Simulation summary

Within SOGGA, V3PtB4 [Pmmm] (+3% biaxial strain in the (001) plane) is found to have a DOS within ~0.2 eV of E$_{F}$ of 0.745 states/eV per atom. MoMn3Pd12 [P4/mmm] was studied in DFT-PBEsol, where its unit cell dimension a equals 3.864 Å, its c equals 15.46 Å, its mass density equals 11.06 g/cm^3, its average nearest-neighbour interatomic distance equals 2.708 Å, its shortest Mo–X distance (X in the first shell) equals 2.710 Å and its longest Mo–neighbour distance in the first coordination sphere equals 2.732 Å. Within EAM (force field), Ta$_{4}$Ni [#69] is found to have a cell volume per atom of 16.4 Å3/atom. Ta$_{3}$Sb$_{4}$ [#139] was studied in PET-OMAD-S (machine-learned potential) (remark: without LO-TO splitting), where its highest phonon wavenumber at q = 0 (without LO–TO splitting) equals 187 cm-1. ZrNb3AlN5 [Imm2] (on the lattice of ZrNb3CrN5) was studied in WC, where its DOS within ~0.2 eV of E$_{F}$ equals 0.449 states/eV per atom. Within optPBE-vdW, ε-Cu$_{3}$Sn [#59] is found to have a cell volume per atom of 14.9 Å3/atom. When it is measured, the volume is 14.05 Å³/atom (diffraction). Within DFT-PBEsol, BaGa$_{2}$B$_{2}$O$_{7}$ [#63] (-4.5% biaxial strain in the (001) plane) is found to have an E(ε) − E(0) of 36.55 meV/atom and a mean in-plane normal stress in the tension-positive convention of -10.71 GPa. Within HSE12s, ReAu$_{3}$Cu [#15] (-3% biaxial strain in the (100) plane) is found to have a calculated band-gap energy of 0.00 eV.